{"compound": "V5Mg", "space_group": "Cmmm", "method": "PET-MAD-S 1.6 (machine-learned potential)", "remark": "without LO-TO splitting", "highest zone-center phonon frequency [cm⁻¹]": 376}
{"compound": "CuAgRb2Te2", "space_group": "P-6m2", "method": "DFT-r2SCAN", "density [g/cm³]": 5.012, "mean distance to the nearest neighbour [Å]": 3.045, "lattice constant a [Å]": 4.661, "lattice constant c [Å]": 10.52, "mean distance from the Rb site to its 12 nearest neighbours [Å]": 3.763}
{"compound": "InAg2Ti", "space_group": "P2/m", "method": "PET-OMat-S (machine-learned potential)", "remark": "without LO-TO splitting", "highest zone-center phonon frequency [cm⁻¹]": 208}
{"compound": "NbAg3S4", "space_group": "P-43m", "method": "DFT-r2SCAN", "lowest optical phonon at the zone centre (negative if imaginary) [cm⁻¹]": 42.49}
{"compound": "AlPtMg2", "space_group": "P63/mmc", "method": "DFT-HSE06", "calculated band gap [eV]": 0.00}
{"compound": "CuZr2As4", "space_group": "P-4m2", "system": "-1.5% (001) biaxial strain", "method": "DFT (LDA)", "density of states within about 0.2 eV of the Fermi level [states/eV per atom]": 0.248, "energy relative to the unstrained cell [meV/atom]": 4.704, "mean in-plane stress, positive in tension [GPa]": -2.791}
{"compound": "SrY2F8", "space_group": "C2/m", "system": "-1.5% uniaxial strain along [001]", "method": "rev-vdW-DF2", "energy relative to the unstrained cell [meV/atom]": 1.283, "uniaxial stress, positive in tension [GPa]": -2.036}
{"compound": "ZnK2Cs2As2", "space_group": "R-3m", "system": "lattice parameters set to Cs2K2ZnSb2 values", "method": "DFT (LDA)", "calculated smallest direct gap [eV]": 0.683}
{"compound": "Bi4S3O4", "space_group": "Amm2", "method": "DFT-HSE06", "volume [Å³ per atom]": 18.6}
{"compound": "HfY2MgO6", "space_group": "R3", "method": "SevenNet-0 (machine-learned potential)", "shear modulus (Hill average) [GPa]": 60.44, "Young's modulus (Hill average) [GPa]": 156.1, "elastic constant C11 [GPa]": 245.8, "elastic constant C12 [GPa]": 120.4, "elastic constant C13 [GPa]": 72.54, "elastic constant C33 [GPa]": 151.3}
{"compound": "Heusler GaMnCo2", "space_group": "Fm-3m", "method": "HSE12s", "calculated band gap [eV]": 0.00, "measured": "band gap 0 eV (L2_1 full Heusler, metallic, no gap)"}
{"compound": "BaSnSSe", "space_group": "Pmm2", "method": "B3LYP", "calculated smallest direct gap [eV]": 1.343}